Computed values

1. Ag: PBE volume per atom 17.9 A^3/atom; vs experimental value: volume 16.87 Å³/atom (diffraction)
2. YTaO4 in I-4m2: vdW-DF2 (remark: doubtful) average electron effective mass 0.51 m₀
3. zinc-blende CdS in F-43m, +2% uniaxial strain along [001], other dimensions held: Stillinger-Weber (force field) E(ε) − E(0) 3.280 meV/atom, stress along the uniaxial loading direction (positive for tension) 2.094 GPa
4. MnZn3 in P4/mmm, +1.6% (001) biaxial strain, out-of-plane dimension fixed: PBE electronic density of states near the Fermi level (within about 0.4 eV) 0.419 states/eV per atom, largest local magnetic moment (spin contribution) 2.822 μ_B; vs experimental value: unstrained MnZn3 (α): ordered moment 2.5 μB (for Mn, neutron diffraction)
5. ordered W0.5Mo0.5O3 in Amm2, strained +2.25% in shear between [010] and [001]: AM05 calculated E_gap 1.41 eV
6. kesterite-type Cu2ZnGeTe4, (001)-plane biaxial strain: +1.6%: HSE06 calculated E_gap 0.43 eV
7. Li2BeSiO4 in Pc: PBE+D3(BJ) calculated E_gap 6.08 eV
8. B1 NbC: PBE single-crystal elastic constant C44 165.7 GPa; vs experimental value: C44 150 GPa (rock salt, single crystal)
9. Ge2SiC in Pmm2, at a pressure of 6 GPa: PBEsol volume per atom 15.8 A^3/atom
10. VFeS2F2 in Pmm2, at a pressure of 8 GPa: rev-vdW-DF2 largest local magnetic moment (spin contribution) 0.066 μ_B
11. Ba3HfTi2O9 in Pmm2: PBE a 4.086 angstrom, b 12.13 angstrom, lattice constant c 4.183 angstrom, density ρ 6.650 g/cm^3, nearest-neighbor distance averaged over all atoms 2.129 angstrom, min. Ba–1NN distance 2.805 angstrom
12. TiMoN in I-4m2, +1.6% biaxial strain in the (001) plane: r²SCAN a 4.314 angstrom, lattice constant c 7.817 angstrom, density ρ 7.207 g/cm^3, nearest-neighbor distance averaged over all atoms 2.072 angstrom, min. Mo–1NN distance 2.075 angstrom, longest Mo bond length in the first coordination shell 2.160 angstrom
13. Cd3S2Se in Cm: r²SCAN hole conductivity effective mass (directional harmonic mean) 0.369 m₀
14. cubic PbTiO3, optimization started from an orthorhombic Pmmm cell: PBEsol volume per atom 12.0 A^3/atom; vs experimental value: PbTiO3 (P4mm): volume 12.63 Å³/atom (diffraction)
15. double perovskite K2AgSbCl6: LDA calculated E_gap 0.99 eV
16. rock-salt RbBr in Fm-3m, (001)-plane biaxial strain: +2%: PBE0@PBE calculated min. direct gap 6.147 eV; vs experimental value: unstrained RbBr (rocksalt, Fm-3m): band gap 7.4 eV
17. In2GaAl3N6 in P31m, [0001] axis strained uniaxially by -1.2%: PBE hole conductivity effective mass (directional harmonic mean) 0.497 m₀, E(ε) − E(0) 1.645 meV/atom, stress along the uniaxial loading direction (positive for tension) -3.379 GPa
18. rock-salt KI, at a pressure of 4.5 GPa: LDA average electron effective mass 0.43 m₀; vs experimental value: KI (Fm-3m) at ambient pressure: electron mass 0.536 m_e (polaron mass, cyclotron resonance)
19. Sc3GaAs4 in P3m1, cell parameters taken from In3GaAs4: PBE+rVV10L calculated min. direct gap 0.849 eV
20. V2Si3Ge in Amm2: PET-OMAD-S (machine-learned potential) volume per atom 12.9 A^3/atom
21. Al3P2As in C222: RPBE calculated min. direct gap 1.565 eV
22. HfMoCN in R3m: PBEsol volume per atom 10.9 A^3/atom
23. MgZn4S5 in R3m, -3.6% uniaxial strain along [11-20], other dimensions held: CHGNet 0.3.0 (machine-learned potential) E(ε) − E(0) 7.838 meV/atom, stress along the uniaxial loading direction (positive for tension) -3.387 GPa
24. HfZrTi2O8 in Pmm2, strained +3% in shear between [001] and [010]: PBEsol average electron effective mass 0.73 m₀